Calculations on Sn2S3Se (space group P3m1) with DFT (LDA) yield a computed smallest direct gap of 0.898 eV.
With DFT (LDA), we obtain for Sb2POI (space group P4/nmm) a volume of 25.0 Å³/atom.
Calculations on SrAgOF (space group P4/nmm) (at 4 GPa) with HSE06@PBE yield a computed smallest direct gap of 1.664 eV.
Calculations on cinnabar-phase mercury(II) selenide (space group P3_121) with PET-OMAD-S (machine-learned potential) yield a volume of 22.9 Å³/atom. In the lab, HgSe (F-43m) shows a volume of 28.15 Å³/atom (diffraction).